DFT results

We ran HSE06 on V2SiO4 (#51) and found that its computed minimum direct energy gap is 2.43 eV.

We ran r2SCAN on Be5Zn7P8 (#115) and found that its computed minimum direct energy gap is 0.95 eV.

We ran HSE06 on Tl5Cd8Te5F11 (#115) and found that its computed minimum direct energy gap is 2.10 eV and its computed band gap including spin-orbit coupling is 1.78 eV.

When PbHg4CdZn3Sn3O16 (#3) is calculated with HSE06, the computed minimum direct energy gap is 1.34 eV and the computed band gap including spin-orbit coupling is 1.33 eV.

We ran HSE06 on TlInTeO6 (#150) and found that its computed minimum direct energy gap is 2.03 eV and its computed band gap including spin-orbit coupling is 2.03 eV.

When YBiHf2O8 (#1) is calculated with r2SCAN, the computed minimum direct energy gap is 2.05 eV.

We ran HSE06 on BeGeN2 (#33) and found that its computed minimum direct energy gap is 5.00 eV and its computed band gap including spin-orbit coupling is 5.00 eV. In experiments on BeGeN2 (Pmc21), the band gap is 4.9 eV (powder, diffuse reflectance).

We ran HSE06 on Zn2MnO3 (#36) and found that its computed minimum direct energy gap is 1.99 eV.

When SrGe2As2 (P42mc) is calculated with HSE06, the computed minimum direct energy gap is 0.78 eV.

When HgCdS2 (#33) is calculated with HSE06, the computed minimum direct energy gap is 1.32 eV and the computed band gap including spin-orbit coupling is 1.31 eV.

When TlGa3O6 (#33) is calculated with HSE06, the computed minimum direct energy gap is 2.74 eV and the computed band gap including spin-orbit coupling is 2.74 eV.

When Ge2SiAs4 (#82) is calculated with HSE06, the computed minimum direct energy gap is 0.77 eV.

When boron nitride (BN) (#216) is calculated with HSE06+D3, the computed minimum direct energy gap is 10.72 eV, the ρ is 3.59 g/cc and the decomposition energy (negative if stable) is -1230 meV/atom. In experiments on BN (F-43m), the density is 3.45 g/cm³ (cubic (borazon), single crystal). In experiments on BN (hexagonal (layered), P63/mmc), the smallest direct gap is 6.42 eV (film, 300 K, photocurrent excitation spectroscopy).

When TlInCl2 (P4/mmm) is calculated with HSE06, the computed minimum direct energy gap is 2.11 eV and the computed band gap including spin-orbit coupling is 1.90 eV.

We ran r2SCAN on Ca4Bi2O9 (#176) and found that its computed minimum direct energy gap is 2.22 eV.

We ran HSE06 on rutile tin dioxide and found that its computed minimum direct energy gap is 2.84 eV. When it is measured, the band gap is 3.6 eV (n-type).

We ran HSE06 on CuSi2N3 (#36) and found that its computed minimum direct energy gap is 3.82 eV.

We ran r2SCAN on LiCa2YHf3ZrO12 (P41) and found that its computed minimum direct energy gap is 4.98 eV.

We ran HSE06 on LiBaN (#194) and found that its computed minimum direct energy gap is 1.58 eV and its computed band gap including spin-orbit coupling is 1.41 eV.

When Y2(O2)3 (#167) is calculated with r2SCAN, the computed minimum direct energy gap is 4.18 eV.

When ZnMnO2 (#156) is calculated with HSE06, the computed minimum direct energy gap is 1.74 eV.

When Sr2Cd2SbAsF2 (#51) is calculated with HSE06, the computed minimum direct energy gap is 1.68 eV and the computed band gap including spin-orbit coupling is 1.52 eV.

We ran HSE06 on sodium lanthanum oxide (NaLaO2) (#141) and found that its computed minimum direct energy gap is 4.63 eV and its computed band gap including spin-orbit coupling is 4.52 eV.

We ran HSE06 on orthorhombic beryllium silicon nitride and found that its computed minimum direct energy gap is 6.67 eV.